Formula  Space group  System  Theory  Remark  Result  expt.
Ag₃K₂Cs₇As₂I₆  R3̄m, No. 166  -  r2SCAN+rVV10  -  mass per unit volume 4.73 g/cm^3; energy relative to the most stable decomposition products 16 meV per atom; atomisation energy per atom 2.82 eV atom⁻¹  -
Ag₃BF₄Te  P2₁3, No. 198  vacant F site  the study of a defect in DD-RSH-CAM (with r2SCAN+rVV10's lattice and size correction)  -  depth of the defect donor level below the conduction band edge (DD-RSH-CAM functional) 0.70 eV; depth of the deepest anion vacancy level from the nearest band edge (DD-RSH-CAM) 0.70 eV  -
Sc₂C (discandium carbide)  P3̄m1, No. 164  (0001) slab  PBEsol  -  surface energy per unit area 0.99 J/m^2  -
ordered Ge₀.₆₈₇₅Si₀.₃₁₂₅O₂  Cmmm, No. 65  -  r2SCAN  -  heat of formation -2.13 eV atom⁻¹  -
CuP15  P21/c  no spin  r2SCAN  -  calculated energy gap 1.50 eV  -
MgTa₂O₆ (magnesium ditantalate)  Pbcn, No. 60  -  r2SCAN  -  average volume per atom 11.3 Å^3/atom  MgTa2O6 (P42/mnm): volume 11.38 Å³/atom (diffraction)
Ba₇Sr₆CdO₂₈(032) surface  P1̄, No. 2  -  r2SCAN  -  E_vac − E_VBM 4.21 eV  -
Tl₂Pt₃  P6₃/mmc, No. 194  -  r2SCAN  -  mass per unit volume 13.76 g/cm^3; energy relative to the most stable decomposition products 189 meV per atom; atomisation energy per atom 4.21 eV atom⁻¹; electronic DOS g(E_F) 0.62 per eV per atom  -
WHfO₄  P2₁/c, No. 14  -  SCAN  -  mass per unit volume 10.27 g/cm^3; electronic DOS g(E_F) 0.09 per eV per atom  -
Ru₃La₂Ge₅(101) surface  Ibam, No. 72  -  r2SCAN  -  surface energy per unit area 1.19 J/m^2  -
TaMnTe  F4̄3m, No. 216  -  HSE06  -  calculated energy gap 1.04 eV  -
HfPtBa₂O₆  Fm3̄m, No. 225  -  r2SCAN+rVV10  -  mass per unit volume 9.09 g/cm^3; energy relative to the most stable decomposition products -16 meV per atom; atomisation energy per atom 6.20 eV atom⁻¹  -
ordered TlIn₀.₅Ga₀.₅Te₂(110) surface  I4̄2m, No. 121  -  r2SCAN+rVV10  may be polar  surface energy per unit area 0.59 J/m^2  -
Sr₅As₂Te₂(131) surface  Cmcm, No. 63  -  r2SCAN+rVV10  -  surface energy per unit area 0.59 J/m^2  -
γ′-trinickel aluminide  -  -  r2SCAN  -  calculated energy gap 0.00 eV  band gap 0 eV (Cu3Au type, a metal, no gap)
Cd₆Ag₈Pt₃Ba₂  R3̄m, No. 166  -  r2SCAN  -  magnetization M 0.00 Bohr magnetons per atom  -
Ga₈In₉Cu₁₈GdO₃₆  P1, No. 1  -  r2SCAN  -  heat of formation -1.44 eV atom⁻¹  -
Zr3Cu3Zn14  Im-3  interstitial H  r2SCAN  -  binding energy E_b of one inserted H atom -0.11 eV; relaxation volume of one H interstitial 1.9 Å^3; Δμ_tot of the cell upon incorporation of a single H atom 0.00 μB  -
Zn₅Ba₄As₄O₃(310) surface  Pmna, No. 53  -  r2SCAN  on (310), C next to Ba, H to O  r2SCAN final-state (FS) energy of CH₄ split into neighbouring adsorbates 0.09 eV  -
AlPd₂Ge₂  P3̄m1, No. 164  -  r2SCAN  -  heat of formation -0.29 eV atom⁻¹  -
GaRh₃Sb  P3m1, No. 156  -  r2SCAN  -  mass per unit volume 10.11 g/cm^3; energy relative to the most stable decomposition products 80 meV per atom; atomisation energy per atom 4.76 eV atom⁻¹; electronic DOS g(E_F) 0.30 per eV per atom  -
In₁₅MnCdAg₁₅Se₁₆S₁₆  P2, No. 3  -  HSE06  -  calculated energy gap 1.21 eV  -
Heusler GaTiCo₂(210) surface  -  -  r2SCAN  -  work function 4.12 eV  -
PdSiS  Pca2₁, No. 29  -  HSE06 with spin-orbit coupling  -  calculated energy gap 0.88 eV  -
AlLiSi₂As₄  P4̄2c, No. 112  -  the study of doping limits (r2SCAN, against HSE06's band edges)  -  E_F − E_V at the p-type doping limit 0.57 eV; n-type doping limit below the CBM 0.14 eV; lesser of the p-type doping limit above E_V and the n-type doping limit below E_C 0.14 eV  -
RhCo₂(201) surface  C2/m, No. 12  -  r2SCAN  -  work function 4.68 eV  -
CoTbGe₂(111) surface  Cmcm, No. 63  treated as non-magnetic  r2SCAN  -  work function 3.92 eV  -
Rh₂LaCa₂O₇(100) surface  Cmc2₁, No. 36  -  r2SCAN+rVV10  -  surface energy per unit area 1.07 J/m^2  -
TiGeSiO₆  P321, No. 150  -  HSE06  -  calculated min. direct gap 4.32 eV; calculated SOC-corrected band gap 4.18 eV; mass per unit volume 5.01 g/cm^3; energy relative to the most stable decomposition products 89 meV per atom  -
Ga₉Ir₃Dy₂(110) surface  Cmcm, No. 63  -  RPBE  -  surface energy per unit area 1.03 J/m^2  -
VNbSn₂B₄O₆N₄(0001) surface  P312, No. 149  -  r2SCAN  -  surface energy per unit area 0.02 J/m^2  -
Zn₂HgGe₃I₁₂  Pm, No. 6  -  r2SCAN  -  mass per unit volume 4.83 g/cm^3; energy relative to the most stable decomposition products 22 meV per atom; atomisation energy per atom 2.09 eV atom⁻¹  -